DFT results

Compound & Symmetry & Case & Functional & Remark & Result & experiment \\
\hline
HfMoN$_2$ & P$\bar{3}$m1 & - & PBE & doubtful & density of states within about 0.2 eV of the Fermi level 0.286 states/eV per atom & - \\
ScIn$_3$B$_3$ & R3m & biaxial ε$_∥$ = +4.5%, (0001) plane & PBE & - & density of states within about 0.2 eV of the Fermi level 0.381 states/eV per atom & - \\
BiFeO3 & R3c & - & PBEsol & not the ground state & density of states within about 0.2 eV of the Fermi level 0.604 states/eV per atom; spin polarisation near the Fermi level -64.03 %; largest spin moment on one atom 2.795 μB & ordered moment 3.9 μB (for Fe, give or take 0.2, including the spin that spreads onto neighbouring oxygen, at 5 K, by inelastic neutron scattering, on a single crystal) \\
TaNb$_3$VN$_5$ & R3m & under an applied pressure of 2 GPa & optB88-vdW & - & density of states within about 0.2 eV of the Fermi level 0.574 states/eV per atom & - \\
NbMo$_3$C$_2$N$_2$ & Pm & biaxial ε$_∥$ = -2.4%, (010) plane & BLYP & - & density of states within about 0.2 eV of the Fermi level 0.324 states/eV per atom; energy relative to the unstrained cell 27.99 meV/atom; mean in-plane stress, positive in tension -16.99 GPa & - \\
RuCrN$_2$ & P3m1 & lattice fixed to that of RuWN$_2$ & LDA & - & density of states within about 0.2 eV of the Fermi level 0.768 states/eV per atom; spin polarisation near the Fermi level -3.74 %; largest spin moment on one atom 0.709 μB & - \\
HfTiGe$_2$Si$_2$ & F222 & - & LAK & - & density of states within about 0.2 eV of the Fermi level 0.323 states/eV per atom & - \\
V$_3$Pb & P6$_3$/mmc & (0001)-plane biaxial strain: +1%, cell clamped out of plane & PBEsol & - & density of states within about 0.2 eV of the Fermi level 1.339 states/eV per atom; energy relative to the unstrained cell 2.623 meV/atom; mean in-plane stress, positive in tension 2.721 GPa & - \\
IrAg & Cmmm & - & WC & - & density of states within about 0.2 eV of the Fermi level 1.117 states/eV per atom; mean Fermi velocity 3.705 10⁵ m/s & - \\
Si & P63/mmc & - & AM05 & - & density of states within about 0.2 eV of the Fermi level 0.405 states/eV per atom & - \\
TaRuRhCo & Pmmm & - & PBE & - & density of states within about 0.2 eV of the Fermi level 0.949 states/eV per atom; mean Fermi velocity 3.698 10⁵ m/s; shear modulus (Hill average) 135.9 GPa; Young's modulus (Hill average) 347.4 GPa; Poisson's ratio (Hill average) 0.278; longitudinal speed of sound in a polycrystal 5.780 km/s & - \\
Pd3AuCu4 & Pmm2 & -2% uniaxial strain along [001] & PBEsol & doubtful: the k-mesh, or the interpolation on it, may be too coarse & density of states within about 0.2 eV of the Fermi level 0.414 states/eV per atom & - \\